Calculated properties

Compound; Symmetry; Case; Theory; Remark; Result; expt.
cubic Y3VO6; Ia-3; -; r2SCAN+U; -; wavenumber of the softest optical phonon -196 cm⁻¹; -
O′3-type Na3Co2SbO6; -; -; r2SCAN+U+rVV10; the magnetic order is undecided; "largest local moment 2.62 Bohr magnetons; magnetic polarization J 0.53 T; FM stabilisation energy against the most favourable competing order 0.0 meV per magnetic atom"; ordered moment 1.79 μB (for Co, 1.5 K, neutron powder diffraction)
monoclinic Gd2Mo3O12; -; temperature: 300; Boltzmann equation in PET-OMat, on a structure that the potential relaxed and DFT didn't; without scattering by spins; "lattice thermal conductivity along the b axis at 300 K from the Boltzmann transport equation with a machine-learning potential 1.73 W/mK; c-axis κ_lat at 300 K from Boltzmann transport with a machine-learned force field 1.88 W/mK"; -
monoclinic RbAuS3; C2/c; -; strained cells' stresses (r2SCAN+rVV10); -; P-wave modulus (AMSET input) 27 GPa; -
(100) monoclinic Ag2AsS2 surface; Pc; -; r2SCAN+rVV10; may be polar; surface energy σ 0.35 J/m^2; -
orthorhombic La2Cu5Ge3; Ibam; -; r²SCAN; -; E_f -0.47 eV/atom; -
(150) orthorhombic LaAg2Sb2 surface; Cmcm; -; r2SCAN+rVV10; -; surface energy σ 0.93 J/m^2; -
Pd3P; Pnma; -; GGA-PBEsol; -; theoretical E_gap 0.00 eV; band gap 0 eV (Fe3C type, oP16, a metal, no gap)
monoclinic Sr2ScNbO6; P2_1/c; -; r²SCAN; -; "shear modulus of elasticity 89 GPa; modulus of elasticity 226 GPa"; -
orthorhombic Sn2Te3; Pnma; -; HSEsol; -; "ρ 6.55 g/cm³; energy above the convex hull of competing phases 48 meV/atom"; -
rhombohedral Nd2CoOs3; R-3m; -; r²SCAN; -; "shear modulus of elasticity 31 GPa; modulus of elasticity 88 GPa"; -
orthorhombic KPd5As3; Cmcm; -; r²SCAN; -; E_f -0.48 eV/atom; -
Y4P3; R-3m; -; linear response in r2SCAN; -; electron-phonon mass enhancement parameter λ 0.15; -
orthorhombic Ta3O2; Aem2; -; r2SCANh; -; E_f -1.69 eV/atom; -
cubic ZnSc2O4; Fd-3m; -; Boltzmann equation in r2SCAN+rVV10; -; "relative coherence contribution to the lattice thermal conductivity at 300 K (BTE, r2SCAN) 3.00 %; lattice thermal conductivity anisotropy ratio κ_max/κ_min at 300 K (BTE, r2SCAN) 1.00; lattice contribution to the thermal conductivity along the least conducting axis at 300 K, calculated by solving the BTE with the r²SCAN functional 16.73 W/mK; mean relative spectral width of the phonon modes at 300 K from Boltzmann transport theory at the r²SCAN level 1.70 %; BTE-calculated mean phonon thermal conductivity κph at 300 K using the r²SCAN functional 16.73 W/mK"; -
orthorhombic Ba2Zn3Si; Fmmm; -; r²SCAN; -; net spin moment 0.00 Bohr magnetons per atom; -
tetragonal ordered GaSb0.125As0.875; P-42m; -; G₀W₀@HSE06 with spin-orbit coupling; -; "signed inversion gap at the G0W0 level (negative when bands are inverted) 1.26 eV; G0W0 class margin 1.26 eV"; -
orthorhombic AgInSeS; I2_12_12_1; temperature: 300, mass of: S, mass: 79.0; Boltzmann equation in the hybrid HSE06, with S's mass set to 79; -; "⟨κl⟩ (300 K, BTE, HSE06, one element assigned a different mass) 1.28 W/mK; lattice thermal conductivity along the most conductive direction at 300 K from the Boltzmann transport equation (HSE06, atomic mass of one element changed) 1.42 W/mK; lattice thermal conductivity along the least conductive direction at 300 K (BTE, HSE06, atomic mass of one element changed) 1.05 W/mK; ratio of maximum to minimum directional lattice thermal conductivity at 300 K from the Boltzmann transport equation with HSE06 and a modified atomic mass for one element 1.36; average κL without isotope scattering at 300 K (HSE06 BTE, one element's mass modified) 1.29 W/mK; HSE06-BTE average phonon linewidth normalized by frequency at 300 K with mass substitution on one element 5.56 %"; -
rutile-type FeF2; -; -; Slack's formula on r2SCAN+U's elastic constants; -; κ_lat at 300 K from Slack's equation 2.94 W/mK; -
monoclinic Ba4Ce2In2O11; Pm; -; r2SCAN, harmonic; -; "min. optical phonon freq. at Γ (DFT-r2SCAN, neg. if imag.) 35 cm⁻¹; maximum Γ-point phonon frequency ω_max (r²SCAN, no non-analytic term correction) 688 cm⁻¹; min. cell-doubling phonon freq. (r2SCAN, imaginary as negative) -35 cm⁻¹; r²SCAN minimum phonon frequency (negative if imaginary, otherwise set to 0) -35 cm⁻¹; phonon cutoff frequency from r2SCAN 697 cm⁻¹"; -
orthorhombic Mn2SiO4; Pnma; -; r2SCAN+U; -; net spin moment 0.00 Bohr magnetons per atom; -
tetragonal Ca2ZrF8; P-42_1c; -; r²SCAN; -; volume per atom 13.6 Å³ per atom; -
monoclinic Sc6N5; C2/m; -; Meep, on r2SCAN; -; "dense L/S contrast of the mask 99.5 %; reticle-induced offset in best focus between two pitches 7.2 nm"; -
SrGeTeO6; P312; -; r²SCAN; -; "ρ 5.25 g/cm³; energy above the convex hull of competing phases -62 meV/atom; cohesion energy 4.74 eV/atom"; -
(11-3) double perovskite La2ZnTiO6 surface; -; -; r²SCAN; -; surface energy σ 1.12 J/m^2; -
triclinic Cu3MgV4O14; P1; -; r2SCAN+U; without scattering by spins; "lattice thermal conductivity along the a axis at 300 K from the Boltzmann transport equation with r2SCAN+U 1.48 W/mK; r2SCAN+U phonon thermal conductivity in the b direction at 300 K from the Boltzmann transport equation 1.49 W/mK; κph ∥ c (300 K, BTE, r2SCAN with Hubbard U) 1.85 W/mK; largest principal value of the r2SCAN+U BTE lattice thermal conductivity tensor at 300 K 1.86 W/mK; average lattice thermal conductivity of the isotopically pure crystal at 300 K (BTE, r2SCAN+U) 1.55 W/mK"; -
dhcp Pr; P63/mmc; (10-13) surface; r²SCAN; -; surface energy σ 0.87 J/m^2; -
(001) orthorhombic Sr2Ni5Zn5 surface; Pmmm; nonmagnetic calculation; r²SCAN; -; vacuum work function 2.81 eV; -
ZrTe3; P21/m; -; r2SCAN+rVV10; -; "spin polarization of the current (negative for minority spin) 0.00 %; r.m.s. velocity on the Fermi surface 6.33 10⁵ m/s; lowest Drude plasma frequency in any crystal direction 0.73 eV; resistivity–MFP product 32.8 10⁻¹⁶ Ω m²; best-axis ρλ product 15.2 10⁻¹⁶ Ω m²; ρλ along the worst axis 338.9 10⁻¹⁶ Ω m²"; -
monoclinic CaCu(SeO3)2; C2/c; temperature: 300; HSE; without scattering by spins; "largest principal value of the lattice thermal conductivity tensor at 300 K (HSE06, phonon BTE) 3.79 W/mK; HSE06-BTE average κ_lat at 300 K with no isotope scattering 2.74 W/mK; 300 K lattice thermal conductivity (LTC) along a from the Peierls–Boltzmann equation using HSE06 1.87 W/mK; κL along b at 300 K (BTE, HSE06) 3.79 W/mK; lattice thermal conductivity along the c axis at 300 K (BTE, HSE06) 2.50 W/mK"; -
orthorhombic ScCoGe; Pnma; -; r²SCAN; -; E_f -0.69 eV/atom; -
trigonal Tl6Si2O7; P-3; -; r²SCAN; -; "TDDFT absorption depth at 30.4 nm 14.1 nm; TDDFT absorption depth at 58.4 nm 17.1 nm; 30.4 nm reflectivity calculated with time-dependent DFT 0.84 %; 58.4 nm reflectivity calculated with time-dependent DFT 2.27 %"; -